Compound	Symmetry	System	Functional	Remark	Mean atomic volume [Å³/atom]	measured
ZrS2	R-3m	-	SCAN+rVV10	-	23.4	-
MgYRh₂Sn₂	P3̄m1, #164	-	GGA-PBEsol	-	19.5	-
La4AsPTe2	Pmm2	-2% biaxial strain in the (001) plane	GGA-PBEsol	-	29.4	-
IrPt	Pm3̄m, #221	-	MS-B86bl	-	14.8	-
kyanite (Al₂SiO₅)	P1̄, #2	-	rigid-ion Morse (force field)	-	9.1	volume 9.19 Å³/atom (diffraction)
Mo₃Se₄	R3̄m, #166	-	r2SCAN+rVV10	not the ground state	21.2	Mo3Se4 (R-3): volume 21.06 Å³/atom (diffraction)
PbCdSeTe	P4̄m2, #115	-	DFT-LDA	-	35.0	-
Co₃Al₂	P4/mmm, #123	+1.5% biaxial strain in the (001) plane	GGA-PBEsol	-	11.2	-
Sr₆AsP₂At₃	C2/m, #12	C2/m order with 33% unlike pairs	HSE	-	36.5	-
Ba3Ta2CrO9	P-3m1	-2% uniaxial strain along [0001]	r²SCAN	-	13.2	-
Kr (krypton)	Fm3̄m, #225	-	r2SCAN+D3(BJ)	-	46.3	-
AgCuIn₂S₄	Fmm2, #42	-	r²SCAN	-	22.8	-
In₂Ga₄AlSb₇	R3m, #160	+4.5% biaxial strain in the (11-20) plane	r²SCAN	-	32.9	-
Zr₃TiC₂Pb₂	P3m1, #156	-	optB88-vdW	-	18.0	-
Hf₁₁Ru	Immm, #71	-	PET-OMAD-S (machine-learned potential)	-	20.7	-
Ta₂WVTe₈	P3m1, #156	-	rev-vdW-DF2	-	26.1	-
La2Zr2O7	Fd-3m	-2% biaxial strain in the (001) plane	r²SCAN	-	14.0	unstrained La2Zr2O7 (Fd-3m): volume 14.35 Å³/atom (diffraction)
CdPb₂ZnO₄	Imm2, #44	-	GGA-PBEsol	-	18.5	-
GdPd₂Al₃	P6/mmm, #191	-	HSE	-	17.7	volume 17.60 Å³/atom (diffraction)
InGa₃N₄	Pmm2, #25	-	MS-B86bl	-	12.5	-
Zn₂SeO	P4̄m2, #115	-	r²SCAN	-	16.4	-
HfTi₂Pt₄Sb₄	Ama2, #40	-	HSE	-	21.5	-
Au₂AgCu₂Zn₂	C2/m, #12	-	GGA-PBEsol	-	14.3	-
4H-Ge	P63/mmc	-	r²SCAN	-	22.8	Ge (Fd-3m): volume 22.63 Å³/atom (298 K, diffraction)
Sr2ZrAu3Sb4	P-4m2	-	MACE-MPA-0 (machine-learned potential)	-	26.5	-
TiMn₂Ga	Fm3̄m, #225	-	r²SCAN	doubtful	14.3	-
CrNi₂Ga	Pm3̄m, #221	-	GGA-PBEsol	not the ground state	11.7	-
Sr₂LuInTe₄	P2/m, #10	at 2 GPa	PET-MAD-S 1.6 (machine-learned potential)	-	32.7	-
BaSrScFeO₆	F4̄3m, #216	-	GGA-PBEsol	-	12.2	-
C6H10Cl4N4Pt	P-1	-	PET-OMat-S+D3(BJ) (machine-learned potential)	-	12.4	volume 12.15 Å³/atom (293 K, diffraction)
TiCo2Al5	I4/mmm	-	HSE	-	13.5	-
Hf₃VFe₄	P4/mmm, #123	-	GGA-PBEsol	-	14.0	-